Simulation summary

According to HSE06, Fr3VOF5 in I4mm has a calculated smallest direct gap of 4.11 eV and a calculated electronic band gap Eg with SOC included of 4.11 eV. At the HSE06 level, monoclinic ordered CdGeAs0.5P1.5 in C2 shows a calculated smallest direct gap of 1.35 eV and a calculated electronic band gap Eg with SOC included of 1.33 eV. According to r²SCAN+rVV10, monoclinic K6Cl5F in C2/m has a calculated smallest direct gap of 5.73 eV. According to HSE06, tetragonal ordered BeSe0.5S0.5 in I-42d has a calculated smallest direct gap of 3.69 eV and a calculated electronic band gap Eg with SOC included of 3.61 eV. According to HSE06, monoclinic YCeBr6 in C2/m has a calculated smallest direct gap of 4.31 eV. According to r²SCAN+U, monoclinic Pu2Br3F2 in C2/m has a calculated smallest direct gap of 0.13 eV and a calculated electronic band gap Eg with SOC included of 0.09 eV. According to HSE06, monoclinic C16H16O5 in P2_1 has a calculated smallest direct gap of 4.11 eV and a calculated electronic band gap Eg with SOC included of 4.08 eV. When PbSeO4 (P21/c) is measured, the band gap is 4.3 eV (powder, diffuse reflectance). According to HSE06, tetragonal PbSeO4 in I4_1/a has a calculated smallest direct gap of 4.67 eV, a calculated electronic band gap Eg with SOC included of 4.19 eV and a calculated direct gap Eg,dir with spin-orbit coupling included of 4.37 eV. At the HSE06 level, double perovskite IrCuSr2O6 shows a calculated smallest direct gap of 1.78 eV. At the HSE06 level, monoclinic CoBaTeO6 in C2 shows a calculated smallest direct gap of 3.14 eV and a calculated electronic band gap Eg with SOC included of 3.13 eV. According to HSE06, triclinic V2O3F3 in P1 has a calculated smallest direct gap of 2.82 eV. According to r²SCAN, monoclinic Pu2PaBa3O9 in C2/m has a calculated smallest direct gap of 0.32 eV and a calculated electronic band gap Eg with SOC included of 0.29 eV. At the HSE06 level, cubic InBiSr2O6 in Pn-3 shows a calculated smallest direct gap of 2.02 eV, a calculated electronic band gap Eg with SOC included of 2.02 eV and a calculated direct gap Eg,dir with spin-orbit coupling included of 2.02 eV. According to HSE06, trigonal SrPdP2O8 in P-3 has a calculated smallest direct gap of 3.43 eV and a calculated electronic band gap Eg with SOC included of 3.30 eV. According to HSE06, orthorhombic ZrMnRbF7 in Cmcm has a calculated smallest direct gap of 6.01 eV. According to HSE06, trigonal UAl2Ba3O8 in P-3m1 has a calculated smallest direct gap of 3.27 eV. According to HSE06, rhombohedral RaPb2C2O6F2 in R-3m has a calculated smallest direct gap of 5.42 eV, a calculated electronic band gap Eg with SOC included of 5.00 eV and a calculated direct gap Eg,dir with spin-orbit coupling included of 5.03 eV. At the HSE06 level, pyrite-type CdS2 in Pa-3 shows a calculated smallest direct gap of 2.46 eV and a calculated electronic band gap Eg with SOC included of 2.20 eV. According to HSE06, rhombohedral NiTi3V2P6O24 in R3 has a calculated smallest direct gap of 1.75 eV. At the HSE06 level, monoclinic TlKSb2O4 in C2 shows a calculated smallest direct gap of 3.04 eV, a calculated electronic band gap Eg with SOC included of 2.66 eV and a calculated direct gap Eg,dir with spin-orbit coupling included of 3.00 eV. According to HSE06, tetragonal Sc2Ba3H2O5 in I4/mmm has a calculated smallest direct gap of 5.08 eV and a calculated electronic band gap Eg with SOC included of 4.95 eV. According to HSE06, rhombohedral Mo2BaK2O8 in R-3m has a calculated smallest direct gap of 6.13 eV and a calculated electronic band gap Eg with SOC included of 5.98 eV. At the HSE06 level, monoclinic Pb2CaO2Cl2 in C2/m shows a calculated smallest direct gap of 3.53 eV, a calculated electronic band gap Eg with SOC included of 3.32 eV and a calculated direct gap Eg,dir with spin-orbit coupling included of 3.40 eV. At the HSE06 level, tetragonal Ag2SeF6 in P4_2/mnm shows a calculated smallest direct gap of 4.53 eV and a calculated electronic band gap Eg with SOC included of 4.12 eV.